DFT results

Task: estimate the rev-vdW-DF2 result for ZnBr2 [I41/acd].
Answer: volume 29 Å³ per atom
Measurements on it find a volume of 29.42 Å³/atom (diffraction).

Task: estimate the r2SCAN+rVV10 result for Cr2MgO4 [Cmcm].
Answer: volume 9 Å³ per atom
In experiments on Cr2MgO4 (Fd-3m), the volume is 10.33 Å³/atom (diffraction).

Task: estimate the RPBE result for CrAs [Pnma].
Answer: volume 16 Å³ per atom
In experiments on CrAs (Pnma), the volume is 15.57 Å³/atom (diffraction).

Q: What does HSE06+D3 give for CuLa3GeSe7 [P6_3]?
A: The volume is 24 Å³ per atom.
Measurements on CuLa3GeSe7 (P63) find a volume of 25.46 Å³/atom (diffraction).

Task: estimate the PBE0 result for L12 Rh3Sc.
Answer: volume 15 Å³ per atom
Experiment gives Rh3Sc (Pm-3m) a volume of 14.83 Å³/atom (diffraction).

Q: What does PET-OMat (a learned potential that was trained on PBE), at its own relaxed structure and not DFT's give for alpha-CdSO4?
A: The volume is 13 Å³ per atom.
Experiment gives it a volume of 12.12 Å³/atom (diffraction).

Task: estimate the HSE06+D3 result for Heusler SnMnNi2 [Fm-3m].
Answer: volume 13 Å³ per atom
As measured, SnMnNi2 (Fm-3m) has a volume of 13.85 Å³/atom (diffraction).

Q: What does PBEsol give for CoSb2O6 [P42/mnm]?
A: The volume is 11 Å³ per atom.
In the lab, it shows a volume of 11.14 Å³/atom (diffraction).

Task: estimate the PBE result for TiS3 [P2_1/m].
Answer: volume 21 Å³ per atom
In experiments on TiS3 (P21/m), the volume is 18.12 Å³/atom (293 K, diffraction).

Q: What does B3LYP give for rock-salt YbSe?
A: The volume is 28 Å³ per atom.
As measured, it has a volume of 26.09 Å³/atom (diffraction).

Task: estimate the BLYP result for Fe2P-type Pt2Ge [P-62m].
Answer: volume 17 Å³ per atom

Task: estimate the BLYP result for CdYb2S4 [Fd-3m].
Answer: volume 26 Å³ per atom
In experiments on CdYb2S4 (Fd-3m), the volume is 24.24 Å³/atom (diffraction).

Task: estimate the vdW-DF-cx result for body-centered cubic Nb.
Answer: volume 18 Å³ per atom
In the lab, it shows a volume of 18.07 Å³/atom (diffraction).

Q: What does HSE06 give for NaBO2 [R-3c]?
A: The volume is 11 Å³ per atom.
Experiment gives it a volume of 11.08 Å³/atom (diffraction).

Task: estimate the r2SCAN0 result for Co3V [P6_3/mmc].
Answer: volume 13 Å³ per atom
In the lab, Co3V (P6/mmm) shows a volume of 11.21 Å³/atom (diffraction).

Q: What does r2SCAN+D4 give for C15 Ir2Ho?
A: The volume is 17 Å³ per atom.
Measurements on Ir2Ho (Fd-3m) find a volume of 17.60 Å³/atom (diffraction).